formula & symmetry & case & functional & remark & cell volume per atom [Å3/atom] & measured \\
\hline
1T-hafnium(IV) sulfide & - & 1 GPa & rVV10 & - & 22.1 & - \\
trigonal As$_2$O$_3$ (arsenious oxide) & P31c, trigonal & - & DFT-r2SCAN & doubtful: two programs disagree under PBEsol & 15.4 & As2O3 (P21/c): volume 15.74 Å³/atom (diffraction) \\